{"compound": "L10 FeNi", "space_group": "P4/mmm", "expt.": "Fe0.5Ni0.5 (alloy, Fm-3m): saturation moment per atom = 1.69 μB (experimental value quoted from Swartzendruber et al.)", "method": "r²SCAN", "magnetic moment per atom [μB per atom]": 1.74}
{"compound": "ReSnS2Te2", "space_group": "Imm2", "method": "SevenNet-l3i5 (machine-learned potential)", "volume [Å3/atom]": 28.5}
{"compound": "GeSc2Te4", "space_group": "R3m", "method": "LDA", "volume [Å3/atom]": 27.2}
{"compound": "ordered HfW0.5Mo1.5N3", "space_group": "P3m1", "system": "+0.8% uniaxial deformation along [0001]", "method": "r²SCAN", "length of lattice vector a [Å]": 2.918, "lattice parameter c [Å]": 17.31, "density [g/cm^3]": 11.87, "average nearest-neighbor distance [Å]": 2.208, "shortest W–X distance (X in the first shell) [Å]": 2.196, "distance from tungsten to the furthest atom in its first coordination sphere [Å]": 2.205}
{"compound": "AlBNAs", "space_group": "P3m1", "method": "SevenNet-0 (machine-learned potential)", "VRH shear modulus G [GPa]": 48.63, "VRH Young's modulus [GPa]": 130.8, "stiffness matrix element C11 [GPa]": 203.2, "stiffness matrix element C12 [GPa]": 90.88, "stiffness matrix element C13 [GPa]": 102.9, "stiffness matrix element C33 [GPa]": 292.6}
{"compound": "Zn3Sn", "space_group": "I4/mmm", "method": "PBE", "electronic DOS in a window of about ±0.2 eV centered on the Fermi energy [states/eV per atom]": 0.393, "Fermi velocity averaged over the Fermi surface [10⁵ m/s]": 12.87}
{"compound": "ordered KMgP0.5Sb0.5", "space_group": "P3m1", "method": "PET-MAD-S 1.6 (machine-learned potential)", "formation energy per atom [eV per atom]": -0.53}
{"compound": "GST-124", "space_group": "R-3m", "system": "biaxially strained by +2.4% in the (0001) plane, cell otherwise fixed", "method": "PBEsol", "energy difference ΔE with respect to the unstrained lattice [meV per atom]": 11.31, "mean in-plane stress (negative in compression) [GPa]": 2.476}